{"formula": "Al3AsSb2", "sg": "P3m1, No. 156", "case": "uniaxially strained by +3% along [0001], zero transverse strain", "xc": "GW (G0W0 from LDA)", "calculated smallest direct gap [eV]": 0.649}
{"formula": "InB3N4", "sg": "P-43m", "xc": "GFN1-xTB (tight binding)", "remark": "without LO-TO splitting", "top optical phonon [cm-1]": 892}
{"formula": "molybdenum", "sg": "Im-3m, No. 229", "case": "at a pressure of 5 GPa", "xc": "vdW-DF-C09", "density of states within about 0.2 eV of the Fermi level [states/eV per atom]": 0.621, "mean Fermi velocity [10⁵ m/s]": 8.105}
{"formula": "γ-TiAl", "sg": "P4/mmm", "xc": "DFT (PBEsol)", "transverse speed of sound in a polycrystal [km/s]": 4.303, "elastic Debye temperature [K]": 567.1}
{"formula": "Nb2TaB6", "sg": "R-3m, No. 166", "xc": "DFT (PBEsol)", "energy of formation [eV/atom]": -0.77}
{"formula": "GaAl2N3", "sg": "P3m1", "case": "-1% biaxial strain in the (0001) plane", "xc": "DFT (PBE)", "calculated smallest direct gap [eV]": 2.893, "measured": "GaAl2N3 (alloy, P63mc): band gap 4.87 eV (film, optical transmittance and reflectance)"}
{"formula": "AlB2-type yttrium diboride", "sg": "P6/mmm, No. 191", "case": "at a pressure of 3 GPa", "xc": "DFT-LDA", "calculated band gap [eV]": 0.00, "measured": "YB2 (P6/mmm) at ambient pressure: band gap 0 eV (metallic, no gap)"}
{"formula": "InNaSe2", "sg": "R-3m, No. 166", "xc": "DFT (PBE)", "volume [Å³/atom]": 25.3, "measured": "volume 23.79 Å³/atom (diffraction)"}
{"formula": "NaNCO", "sg": "R3m", "case": "+2% biaxial strain in the (11-20) plane", "xc": "r2SCAN meta-GGA", "strain normal to the (11-20) plane [%]": -1.741}
{"formula": "dicopper oxide", "sg": "Pn-3m, No. 224", "case": "at a pressure of 4 GPa", "xc": "DFT (PBEsol)", "volume [Å³/atom]": 12.3, "measured": "Cu2O (Pn-3m) at ambient pressure: volume 12.96 Å³/atom (diffraction)"}
{"formula": "purple plague (AuAl2)", "case": "at a pressure of 5 GPa", "xc": "DFT (PBEsol)", "volume [Å³/atom]": 17.3, "measured": "AuAl2 (Fm-3m) at ambient pressure: volume 18.00 Å³/atom (diffraction)"}
{"formula": "rutile-type osmium dioxide", "xc": "r2SCAN meta-GGA", "density of states within about 0.2 eV of the Fermi level [states/eV per atom]": 0.400}
{"formula": "defect chalcopyrite ZnGa2Se4", "sg": "I-4", "xc": "DFT (PBEsol)", "elastic constant C13 [GPa]": 33.05, "elastic constant C33 [GPa]": 67.10, "elastic constant C44 [GPa]": 36.37, "Poisson's ratio (Hill average)": 0.245, "longitudinal speed of sound in a polycrystal [km/s]": 3.852, "transverse speed of sound in a polycrystal [km/s]": 2.238}
{"formula": "lithia", "sg": "Fm-3m, No. 225", "case": "at a pressure of 9 GPa", "xc": "PBEsol+D3", "calculated band gap [eV]": 5.30, "measured": "Li2O (Fm-3m) at ambient pressure: band gap 8.0 eV"}
{"formula": "ordered Mg0.5Zn0.5O", "sg": "R-3m, No. 166", "case": "uniaxial [1-100] strain of +1.6%", "xc": "PET-OMAD-S (machine-learned potential)", "volume [Å³/atom]": 9.6}
{"formula": "RbN2", "sg": "I4/mmm, No. 139", "xc": "r2SCAN meta-GGA", "density of states within about 0.2 eV of the Fermi level [states/eV per atom]": 0.632, "mean Fermi velocity [10⁵ m/s]": 3.445, "Drude plasma energy (mean over directions) [eV]": 3.459, "Drude plasma energy (in the basal plane) [eV]": 2.942, "Drude plasma energy (along c) [eV]": 4.311, "resistivity times mean free path, ρλ (mean over directions) [10⁻¹⁶ Ω m²]": 16.67}
{"formula": "AgCuSn2", "sg": "Pmm2", "xc": "r2SCAN meta-GGA", "density of states within about 0.2 eV of the Fermi level [states/eV per atom]": 0.344, "Drude plasma energy (mean over directions) [eV]": 7.364, "resistivity times mean free path, ρλ (mean over directions) [10⁻¹⁶ Ω m²]": 11.04}
{"formula": "2H-SiC", "sg": "P63mc", "case": "+1.6% biaxial strain in the (11-20) plane, other dimensions held", "xc": "PBE+D4", "energy relative to the unstrained cell [meV/atom]": 9.066, "mean in-plane stress, positive in tension [GPa]": 8.712}
{"formula": "clausthalite (lead(II) selenide)", "case": "at a pressure of 4 GPa", "xc": "DFT (PBE)", "volume [Å³/atom]": 27.8, "measured": "PbSe (Fm-3m) at ambient pressure: volume 28.45 Å³/atom (120 K, diffraction)"}
{"formula": "In3La", "sg": "Pm-3m, No. 221", "case": "uniaxial [110] strain of +4.5%", "xc": "PBE+D3(BJ)", "remark": "doubtful", "mean Fermi velocity [10⁵ m/s]": 5.713, "energy relative to the unstrained cell [meV/atom]": 12.53}
{"formula": "AuAg2In", "sg": "P-3m1", "xc": "LAK", "remark": "doubtful", "density of states within about 0.2 eV of the Fermi level [states/eV per atom]": 0.335, "mean Fermi velocity [10⁵ m/s]": 9.057}
{"formula": "GaInScN3", "sg": "P3m1, No. 156", "xc": "PW91", "calculated smallest direct gap [eV]": 1.824}
{"formula": "Ti3W5", "sg": "R32, No. 155", "xc": "PET-OMat-S (machine-learned potential)", "energy of formation [eV/atom]": 0.04}
{"formula": "SrGaGeH", "sg": "P3m1", "case": "+1.5% biaxial strain in the (0001) plane", "xc": "HSE06@PBE", "calculated band gap [eV]": 0.80}
{"formula": "CdPb3F8", "sg": "Pm-3m", "xc": "DFT (PBE)", "mean electronic relative permittivity": 3.245, "long-wavelength refractive index (mean over directions)": 1.802, "birefringence (extraordinary less ordinary index)": 0.000}
{"formula": "half-Heusler AlLiGe", "xc": "vdW-DF-cx", "energy of formation [eV/atom]": -0.31}
{"formula": "TiHfCN", "sg": "P3m1", "xc": "DFT (PBEsol)", "lattice constant a [Å]": 3.075, "lattice constant c [Å]": 5.269, "density [g/cm³]": 9.712, "mean distance to the nearest neighbour [Å]": 2.187}
{"formula": "RuO2", "sg": "P42/mnm", "case": "+3% biaxial strain in the (001) plane, other dimensions held", "xc": "DFT (PBEsol)", "mean distance to the nearest neighbour [Å]": 1.986, "shortest distance from O to its first shell of neighbours [Å]": 1.986, "longest distance from O to its first shell of neighbours [Å]": 1.998}
{"formula": "ordered W0.5Mo0.5Si2", "sg": "P4/mmm, No. 123", "xc": "DFT (PBEsol)", "bulk modulus [GPa]": 226}
{"formula": "TiSiC2", "sg": "R3m, No. 160", "xc": "r²SCANh", "calculated smallest direct gap [eV]": 2.204}
{"formula": "cubic potassium cesium antimonide", "xc": "DFT (PBEsol)", "lattice constant a [Å]": 8.554, "density [g/cm³]": 3.533, "mean distance to the nearest neighbour [Å]": 3.704, "shortest distance from K to its first shell of neighbours [Å]": 3.704, "longest distance from K to its first shell of neighbours [Å]": 3.704, "measured": "a = 8.61 Å (DO3 type, cubic)"}
{"formula": "B2 cobalt aluminide", "sg": "Pm-3m, No. 221", "case": "at a pressure of 3 GPa", "xc": "DFT (PBEsol)", "bulk modulus [GPa]": 207, "measured": "CoAl (Pm-3m) at ambient pressure: bulk modulus 162 GPa"}